Computed values

Task: estimate the DFT-PBEsol result for Cs2LiSbCl6 (space group P4/mmm, tetragonal).
Answer: atomic volume 28.5 A^3/atom

Q: What does DFT-PBEsol give for Cs3AgO (space group P63/mmc, hexagonal)?
A: The atomic volume is 38.5 A^3/atom.

Task: estimate the DFT-PBEsol result for CdTaVO6 (space group Cm, monoclinic).
Answer: atomic volume 12.5 A^3/atom

Task: estimate the DFT-PBEsol result for Hf2SnGeO8 (space group I-4m2).
Answer: atomic volume 12.3 A^3/atom

In experiments on CuGaS2 (I-42d), the volume is 18.75 Å³/atom (diffraction).
Task: estimate the PET-OMat-S (machine-learned potential) result for copper gallium disulfide (space group P3m1, trigonal).
Answer: atomic volume 19.4 A^3/atom

Experiment gives LiOH (P4/nmm) a volume of 9.08 Å³/atom (diffraction).
Task: estimate the PBE+D3(BJ) result for anhydrous lithium hydroxide (space group P4/nmm, tetragonal).
Answer: atomic volume 8.4 A^3/atom

Task: estimate the DFT-PBE result for AlGaZnO4 (space group Imma).
Answer: atomic volume 10.3 A^3/atom

Task: estimate the optB88-vdW result for BaSrPbHfO6 (space group F-43m).
Answer: atomic volume 15.3 A^3/atom

Q: What does DFT (LDA) give for Sn2Ge2Se2TeS (space group Pm, monoclinic)?
A: The atomic volume is 24.1 A^3/atom.

Q: What does optB88-vdW give for 1T-HfSe2 (space group P-3m1)?
A: The atomic volume is 25.4 A^3/atom.

Q: What does AM05 give for TaNb3N4 (space group C2)?
A: The atomic volume is 10.7 A^3/atom.

When Ni (Fm-3m) is measured, the volume is 10.94 Å³/atom (293 K, diffraction).
Task: estimate the DFT-r2SCAN result for face-centered cubic nickel.
Answer: atomic volume 10.5 A^3/atom

When As (Cmce) is measured, the volume is 22.43 Å³/atom (diffraction).
Task: estimate the DFT (LDA) result for As (space group Cmce) (remark: doubtful: it relaxed to a cell whose proportions differ from the given one's by over 8%).
Answer: atomic volume 21.0 A^3/atom

Task: estimate the DFT-r2SCAN result for InGa3O6 (space group R3, rhombohedral).
Answer: atomic volume 10.3 A^3/atom

Task: estimate the DFT-r2SCAN result for α-cadmium indium selenide.
Answer: atomic volume 29.2 A^3/atom

Q: What does DFT-PBE give for W2GeSi3 (space group Amm2, orthorhombic)?
A: The atomic volume is 14.1 A^3/atom.

Q: What does SevenNet-0 (machine-learned potential) give for CsHF2 (space group I4/mcm)?
A: The atomic volume is 19.3 A^3/atom.

Q: What does PET-OMAD-S (machine-learned potential) give for SrPtAs (space group P63/mmc, hexagonal)?
A: The atomic volume is 23.2 A^3/atom.

Q: What does PET-MAD-S 1.6 (machine-learned potential) give for In2Ga2SbP3 (space group Fmm2, orthorhombic)?
A: The atomic volume is 24.9 A^3/atom.

Task: estimate the DFT (LDA) result for Ag3Au2Bi (space group R32, rhombohedral).
Answer: atomic volume 18.1 A^3/atom

Task: estimate the DFT-PBE result for ZnCd2Mn3Te6 (space group P312) (remark: not the ground state).
Answer: atomic volume 26.1 A^3/atom

Q: What does DFT-PBEsol give for Bi4O4TeSe (space group Cmmm, orthorhombic)?
A: The atomic volume is 19.1 A^3/atom.

Q: What does DFT-r2SCAN give for K4I3Cl (space group Im-3m)?
A: The atomic volume is 36.8 A^3/atom.

Q: What does DFT-PBE give for HfWN2 (space group P-6)?
A: The atomic volume is 11.7 A^3/atom.